DFT results

When tetragonal Cr2PbSrO8 (I-4m2) (on the lattice of SrCaCr2O8) is calculated with DFT-PBEsol, the elastic constant C11 is 157.6 GPa, the elastic constant C12 is 35.42 GPa, the elastic constant C13 is 59.06 GPa, the elastic constant C33 is 232.5 GPa and the elastic constant C44 is 19.51 GPa. When monoclinic Sn3Pb4S6Se (Cm) is calculated with PET-OMAD-S (machine-learned potential), the formation energy is -0.51 eV per atom. We ran PET-MAD-S 1.6 (machine-learned potential) on monoclinic Al8Mo2W (C2/m) and found that its shear modulus (Hill average) is 108.0 GPa, its Young's modulus (Hill average) is 259.8 GPa, its Poisson's ratio (Hill average) is 0.202, its longitudinal speed of sound in a polycrystal is 6.955 km/s, its transverse speed of sound in a polycrystal is 4.250 km/s and its elastic Debye temperature is 567.4 K. When trigonal Al2MoTi3 (P-3m1) (-0.75% uniaxial strain along [0001]) is calculated with EAM (force field), the energy relative to the unstrained cell is 0.494 meV/atom and the uniaxial stress, positive in tension is -1.179 GPa. When La2BiTe (Cmme) is calculated with hybrid DFT (HSE06), the density of states within about 0.4 eV of the Fermi level is 0.409 states/eV per atom. We ran hybrid DFT (HSE06) on rhombohedral IrHgF6 (R-3) and found that its largest spin moment on one atom is 0.631 μB. We ran hybrid DFT (HSE06) on trigonal InPbCsCl6 (P312) and found that its calculated band gap is 4.62 eV. We ran DFT (r2SCAN) on orthorhombic Cu2Rb2STe (Amm2) (-3% uniaxial strain along [010]) and found that its calculated smallest direct gap is 1.722 eV. We ran CHGNet 0.3.0 (machine-learned potential) on chalcopyrite silver indium telluride (-0.5% biaxial strain in the (100) plane) and found that its volume is 35.3 Å³ per atom. Measurements on unstrained AgInTe2 (I-42d) find a volume of 33.02 Å³/atom (diffraction). When cubic CoV (Pm-3m) (+3% uniaxial strain along [111], other dimensions held) is calculated with MEAM (force field), the energy relative to the unstrained cell is 8.739 meV/atom and the uniaxial stress, positive in tension is 8.050 GPa. We ran GW (G0W0@PBE) on trigonal GaYN2 (P3m1) and found that its calculated band gap is 2.12 eV. When tetragonal Cu2Ag3F7 (I4/mmm) (at 16 GPa) is calculated with PBEsol+DMFT, the largest lasting moment of a d shell in the paramagnet is 0.947 μB and the largest instantaneous moment of a d shell is 0.975 μB.